crystal & symmetry & case & measured & method & remark & result \\
\hline
Mo1 N1 Ta1 (100) surface & P4/nmm & 4.6-Å-thick slab & - & vdW-DF2 & - & electronic DOS in a window of about ±0.2 eV centered on the Fermi energy 0.802 states/eV per atom \\
trirutile Ta2VO6 & - & Rh-on-vanadium substitution, sublattice concentration 1/4 & - & PBEsol & not the ground state & lattice parameter a 4.780 Å; c lattice constant 8.988 Å; average bond length at the dopant site (6 nearest neighbors) 2.136 Å; ΔV_atom/V_atom 0.631 % \\
KTaO3 & P4/mmm & neutral Ta vacancy, under -1% of biaxial strain in the (001) plane, 30-atom cell, from the pure elements & - & r2SCAN & doubtful: it includes the strain energy of another functional's geometry & ΔE_f 19.4 eV \\
CaMnSi & P4/nmm & Ge substituting for Si, 1 in 8 & - & PBE & - & substitution energy 0.1 eV \\
2H ε-GaSe & - & ultrathin sheet, 2 monolayers & GaSe (P-6m2): ionisation energy = 5.4 eV (ultraviolet photoemission in ultrahigh vacuum) & r2SCAN+D3(BJ) & - & ionisation energy 5.7 eV \\
Ni2 Pd1 & P-3m1 & Co-on-Pd substitution, Co doping level: 11.1% & - & WC & - & electronic DOS in a window of about ±0.4 eV centered on the Fermi energy 1.419 states/eV per atom; spin polarisation of the electronic states near the Fermi level -68.95 %; total spin magnetic moment of the cell 17.33 Bohr magnetons; maximum local spin moment 1.951 Bohr magnetons \\
Mo1 W5 (010) surface & Cmmm & 6.8-Å-thick slab & - & LDA & - & electronic DOS in a window of about ±0.2 eV centered on the Fermi energy 0.959 states/eV per atom \\
Al2 As2 In1 P1 (100) surface & Imm2 & 8.2-Å-thick slab & - & PBE & - & E_vac − E_CBM 4.1 eV \\
Cs4 F1 H1 I2 & Cmmm & - & - & SCAN & - & electron effective mass 0.66 m_0 \\
zinc-blende AlP (110) surface & - & 9.7-Å-thick slab & - & r2SCAN & - & average nearest-neighbour interatomic distance 2.342 Å; distance between the top and bottom atomic planes of the slab 8.081 Å; separation of the closest pair of atoms 2.313 Å \\
C2 Ca1 Cd1 O6 & R-3 & Ga-on-C substitution, sublattice concentration 1/8 & - & vdW-DF-cx & doubtful: it includes the strain energy of another functional's geometry & substitution energy 2.6 eV \\
Al1 C3 Hf2 W2 & P-3m1 & neutral vacancy on the Al sublattice, vs. pure elements, 48 atoms/cell & - & r2SCAN & doubtful: it includes the strain energy of another functional's geometry & ΔE_f 2.6 eV \\